Simulation summary

| formula | symmetry | system | functional | remark | result | experimental value |
|---|---|---|---|---|---|---|
| orthorhombic O3Sr2Zn | Pnma | (100) in-plane biaxial strain of -1% | r2SCAN | - | volume 14.4 Å³/atom | - |
| rhombohedral gallium(III) sulfide | R-3c | - | GAM | - | volume 19.2 Å³/atom | Ga2S3 (Cc): volume 21.34 Å³/atom (294 K, diffraction) |
| rhombohedral AsGa7P6 | R3m | - | HSE06 | - | calculated min. direct gap 2.163 eV | - |
| Y2Sb | P4/nmm | - | vdW-DF-cx | - | calculated bandgap energy 0.00 eV | - |
| tetragonal Al2InP3 | I-4m2 | uniaxial strain ε = +1% along [001] | LDA | - | calculated bandgap energy 1.41 eV | - |
| tetragonal Nb2Sb3Si | P-4m2 | - | SevenNet-l3i5 (machine-learned potential) | - | volume 20.5 Å³/atom | - |
| orthorhombic ruthenium diboride | Pmmn | (010) in-plane biaxial strain of -0.5% | TPSS | - | calculated bandgap energy 0.00 eV | unstrained RuB2 (orthorhombic layered, puckered boron honeycomb, Pmmn): band gap 0 eV (metallic, no gap) |
| tetragonal HfO4Sn | P-421m | - | PBEsol | doubtful: two programs disagree under PBEsol | κL (⊥ c, 300 K) 15.97 W/(m K); Tr(κL)/3 at 300 K with zero isotopic mass variance 18.09 W/(m K) | - |
| orthorhombic AlBP2 | Pmn21 | - | PET-OMat-S (machine-learned potential) | - | orientation-averaged phonon thermal conductivity at 300 K 54.83 W/(m K); Tr(κL)/3 at 300 K with zero isotopic mass variance 55.54 W/(m K) | - |
| trigonal Lu2O2Te | P-3m1 | (10-10)-plane biaxial strain: +1%, cell clamped out of plane | HSE06 | without LO-TO splitting | highest-frequency Γ mode without LO–TO splitting 470 cm⁻¹ | - |
| cubic Ge4Ni3PtTi4 | P-43m | - | r2SCAN | - | vL (polycrystal) 5.985 km s⁻¹; polycrystalline transverse sound velocity 3.325 km s⁻¹; Debye temperature (elastic) 441.9 K | - |
| WTiSiGe3 | C2 | - | PET-OMAD-S (machine-learned potential) | - | volume 14.7 Å³/atom | - |
| hexagonal iridium monoboride | P63/mmc | - | r2SCAN+SOC | - | volume 10.4 Å³/atom | - |
| arsenopyrite-type AsFeTe | - | - | PET-OMat-S (machine-learned potential) | - | frequency of the lowest Γ-point optical mode (negative values denote imaginary frequencies) 91.43 cm⁻¹ | - |
| VInF3 | Pm-3m | -2% biaxial strain in the (111) plane | PBEsol+U | - | maximum local spin moment 2.724 Bohr magnetons; E_strained − E_unstrained 2.659 meV per atom; mean in-plane stress σ∥ (positive = tensile) -1.571 GPa | - |
| tetragonal lead titanate | - | uniaxial strain ∥ [110]: +1.5%, transverse dimensions constant | HSE06+BSE | - | BSE refractive index at 589 nm 2.643 | unstrained PbTiO3 (P4mm): refractive index 2.668 (ceramic, at 633 nm, 300 K, ellipsometry) |